Calculated properties

Within r2SCAN, the (11-20) surface of Cd2PCl (P3m1) (8.6 Å film) is found to have an electron affinity of 4.30 eV.

Within PBE, a sheet of alpha-GeSe (Pnma) (2 layers) is found to have an electron affinity of 3.54 eV. Measurements on GeSe (Pnma) find an electron affinity of 4.27 eV (ionisation energy less the band gap).

The (001) surface of B-Ta2O5 (C2/c) (10.7 Å film) was studied in r2SCAN, where its electron affinity equals 5.40 eV. Measurements on Ta2O5 (phase not stated) find an electron affinity of 3.3 eV.

Within PBE0@PBE, the (110) facet of zinc-blende GaN (7.9 Å thick film) is found to have an electron affinity of 3.38 eV. When GaN (P63mc) is measured, the electron affinity is 4.1 eV (n-type).